Simulation summary

Calculations on ordered Mg1.5Cd0.5PbO4 (space group R-3m) with PBE+D3(BJ) (remark: doubtful) yield a density of states within about 0.4 eV of the Fermi level of 0.035 states/eV per atom. With DFT-r2SCAN, we obtain for a C_N center (next to 4 Sc and 2 Y) in N5 Sc3 Y2 (space group Immm) (dopant: C, 20%) a calculated gap between filled and empty levels of 0.000 eV. Calculations on Ta1 Te4 W1 (space group P-6m2) with rev-vdW-DF2 yield a lattice constant a of 3.618 Å and a lattice constant c of 14.01 Å. With DFT-PBEsol, we obtain for C1 Ge1 Si2 (space group P-4m2) a volume of 14.9 Å³ per atom. Calculations on the (010) surface of Cd2SnO4 (space group Pbam) (15.2 Å film) with DFT-PBE yield an electron affinity of 5.37 eV. Calculations on the ordered Sn0.25Si0.25Ge0.5 (11-20) surface (space group R3m) (8.2 Å thick hydrogen-passivated film) with optB88-vdW yield an electron affinity of 3.33 eV. With DFT-PBEsol, we obtain for chalcopyrite zinc silicon arsenide a calculated band gap of 1.03 eV. Experiment gives it a band gap of 1.7 eV. Calculations on the Ge2 Si1 (100) surface (space group C2/m) (5.9 Å thick hydrogen-passivated film) with HSE06@PBE yield an ionization potential of 4.88 eV. With PBE+D3(BJ), we obtain for the (11-20) surface of InAlPAs (space group R3m) (12.2 Å film) an ionization potential of 5.02 eV. With DFT-r2SCAN, we obtain for titania-II a lattice constant a of 4.545 Å, a lattice constant b of 5.513 Å and a lattice constant c of 4.894 Å. Measurements on it find a = 4.531, b = 5.501, c = 4.906 Å (powder, on the paper's own axes). Calculations on an ultrathin sheet of ordered CrI2.5Cl0.5 with DFT-PBE (remark: doubtful) yield an electron affinity of 4.71 eV. Calculations on the MnP-type nickel monosilicide (001) surface (space group Pnma) (8.3 Å thick layer) with DFT-PBEsol yield a work function of 4.48 eV. Measurements on NiSi (Pnma) find a work function of 4.84 eV (approximate value). With r²SCAN+rVV10, we obtain for Hf1 Nb1 S4 (space group P-3m1) a density of states within about 0.4 eV of the Fermi level of 0.337 states/eV per atom. Calculations on Ga substituting for W (site 1 of 4) in W4SSe7 (space group P3m1) (1 in 12) with PBE+D3(BJ) yield a substitution energy of 3.60 eV. With DFT-PBE, we obtain for HfTiSi8C10 (space group Cm) a hole mass (harmonic mean over directions) of 0.804 m_e and an energy of mixing from TiSi4C5 and HfSi4C5 in the Imm2 structure of 0.268 meV/atom. Calculations on CdZnMo2O8 (space group P2) with DFT-PBEsol yield a volume of 11.7 Å³ per atom. With DFT-r2SCAN, we obtain for the (11-20) surface of Si3C (space group R3m) (4.9 Å film) a work function of 5.20 eV. Calculations on the (001) surface of La2CdSnO6 (space group P21/c) (6.0 Å film) with DFT-PBEsol yield an electron affinity of 3.39 eV. With DFT-PBE, we obtain for the Co1 Hf1 Ni1 Si2 (100) surface (space group I-4m2) (3.7 Å thick layer) a work function of 4.17 eV. With DFT (LDA), we obtain for an ultrathin sheet of Bi4 Sb2 Te9 (space group C2/m) (number of layers: 1) an ionization potential of 5.35 eV. With PET-OMAD-S+D3(BJ) (machine-learned potential), we obtain for an ultrathin sheet of Hf1 S5 Se1 Sn2 (space group Cm) (number of layers: 1) a cleavage energy of 0.52 J/m². With DFT-PBEsol, we obtain for a Mg_Bi center in Bi1 Na1 Y1 (space group I4/mmm) (dopant: Mg, 10%) a density of states within about 0.4 eV of the Fermi level of 0.544 states/eV per atom. Calculations on the Co1 Fe1 (10-10) surface (space group R-3m) (5.7 Å thick layer) with DFT-PBE yield a work function of 4.52 eV. With MACE-MPA-0 (machine-learned potential), we obtain for Hf1 N5 Nb1 Ti1 Zr2 (space group Imm2) a formation energy of -1.60 eV per atom. Calculations on Al1 Br2 N2 Nb1 (space group Pm) with PBE+D3(BJ) yield a lattice constant a of 5.633 Å, a lattice constant b of 3.261 Å, a lattice constant c of 5.664 Å, a density of 4.931 g/cm³, a mean distance to the nearest neighbour of 2.188 Å and a β of the conventional cell of 94.99 °. Calculations on La1 Nb2 O8 Y1 (space group C2) with RPBE yield a calculated widest gap near the Fermi level of 3.554 eV and a calculated gap between filled and empty levels of 3.554 eV. With vdW-DF-cx, we obtain for the Ni1 Ru1 (110) surface (space group P4/mmm) (5.4 Å thick layer) a work function of 4.99 eV. Calculations on the V1 W1 (010) surface (space group Cmmm) (11.0 Å thick layer) with DFT (LDA) yield a density of states within about 0.2 eV of the Fermi level of 0.879 states/eV per atom. Calculations on BiSbSeTe2 (space group C2/m) with PBE+D3(BJ) yield a lattice constant a of 19.84 Å, a lattice constant b of 4.243 Å, a lattice constant c of 7.357 Å, a density of 7.188 g/cm³, a mean distance to the nearest neighbour of 2.997 Å and a β of the conventional cell of 97.09 °. With DFT-PBEsol, we obtain for PbSi2Ge3 (space group P1) a volume of 24.3 Å³ per atom. Calculations on V2CoNiSi2 (space group R3m) with DFT-PBE (remark: doubtful) yield a density of states within about 0.4 eV of the Fermi level of 0.702 states/eV per atom and a spin polarisation near the Fermi level of 49.96 %. Calculations on the B1 zinc(II) oxide (001) surface (17.1 Å thick layer) with DFT-r2SCAN yield a calculated smallest direct gap of 2.856 eV. Experiment gives bulk ZnO (wurtzite, P63mc) a band gap of 3.4 eV (300 K).